Computed values

stannite-type Cu<sub>2</sub>HgGeS<sub>4</sub>, +0.75% strain applied along the [110] axis; DFT (PBE) (remark: doubtful: the gap is so narrow that the bands may be crossed or inverted); computed smallest direct gap 0.062 eV; vs observed: unstrained Cu2HgGeS4 (high-temperature orthorhombic, Pmn21): band gap 1.6 eV
Mg<sub>2</sub>Hg<sub>2</sub>STe<sub>3</sub> (Pmm2); PET-OMat-S (machine-learned potential); lowest optical phonon at the zone centre (negative if imaginary) 18.83 cm⁻¹
3R-molybdenum(IV) sulfide, (0001) in-plane biaxial strain of +1%; PET-MAD-S 1.6+D3(BJ) (machine-learned potential); volume 18.1 Å³ per atom; vs observed: unstrained MoS2 (R3m): volume 17.73 Å³/atom (diffraction)
manganese(II) telluride (P6<sub>3</sub>/mmc); DFT-LDA; lattice constant a 3.973 Å; lattice constant c 5.096 Å; density 8.704 g/cm³; mean distance to the nearest neighbour 2.586 Å; shortest distance from Mn to its first shell of neighbours 2.548 Å; longest distance from Mn to its first shell of neighbours 2.624 Å; vs observed: MnTe (hexagonal, P63/mmc): density 6 g/cm³ (298 K)